First-principles data

## ScGaAl₂N₄ [P3m1], +1% [0001] uniaxial strain
HSE06+BSE results
binding energy of the lowest direct exciton: 0.337 eV
energy of the lowest bright exciton: 3.905 eV
refractive index at 589 nm with excitons: 2.421

## rhombohedral LaAlO3 [R-3c], +0.75% shear strain between [1-100] and [11-20]
GW (G0W0@HSE06) results
remark: doubtful: the cell may not be fully relaxed
calculated smallest direct gap: 5.593 eV
experimental value: unstrained LaAlO3 (perovskite, R-3c): band gap = 5.6 eV

## Mg4ZnTe5 [R3m]
r2SCAN meta-GGA results
mean electron effective mass: 0.19 m_e

## ScGe [Cmcm], [001], [100] shear strain component = +4.5%
HISS results
lowest optical phonon at the zone centre (negative if imaginary): 118.5 cm⁻¹

## LiLuOS [P4/nmm]
DFT (PBEsol) results
elastic constant C33: 121.2 GPa
elastic constant C44: 17.42 GPa
Poisson's ratio (Hill average): 0.300
longitudinal speed of sound in a polycrystal: 4.421 km/s
transverse speed of sound in a polycrystal: 2.362 km/s
elastic Debye temperature: 320.9 K

## Mg₃BN₃ [P4/mmm], +3% biaxial strain parallel to (001), zero out-of-plane strain
r2SCAN meta-GGA results
energy relative to the unstrained cell: 16.88 meV/atom
mean in-plane stress, positive in tension: 7.845 GPa

## SrAl₂O₄ [Pnma]
r2SCAN+D3(BJ) results
formation energy: -3.22 eV/atom
experimental value: SrAl2O4 (P21): formation enthalpy = -554.98 kcal/mol (298 K)

## HfPt2Se5Te [P3m1], -2.4% biaxial strain in the (0001) plane
HISS results
calculated smallest direct gap: 1.653 eV

## BaYAgS2Se [Cmcm]
CAM-B3LYP results
remark: without LO-TO splitting
highest zone-center phonon frequency: 281 cm-1

## LiZnP [F4̄3m], P = 12 GPa
HSE06 hybrid DFT results
calculated band gap: 1.72 eV
experimental value: LiZnP (half-Heusler, F-43m) at ambient pressure: band gap = 2.04 eV

## Ta₂CoAl₃ [R3̄m], +1% [112̄0] uniaxial strain, lateral dimensions fixed
EAM (force field) results
remark: doubtful: it relaxed to a cell whose proportions differ from the given one's by over 8%; without LO-TO splitting
highest zone-center phonon frequency: 446 cm-1

## Hf4PdPt3Ge4 [P-43m]
HSE06 hybrid DFT results
volume: 19.2 Å³/atom

## ScRhNiGa [F4̄3m]
DFT (PBEsol) results
formation energy: -0.73 eV/atom

## ScNaSe₂ [R3m]
RPA@r2SCAN results
formation energy: -1.73 eV/atom

## YCuTe2 [P2/m]
r2SCAN+D3(BJ) results
calculated band gap: 0.35 eV
experimental value: YCuTe2 (low-temperature trigonal, P-3m1): band gap = 0.6 eV (ceramic)

## Nb₃In [P4/mmm]
vdW-DF3-opt1 results
volume: 18.5 Å³/atom
experimental value: Nb3In (Pm-3n): volume = 18.64 Å³/atom (diffraction)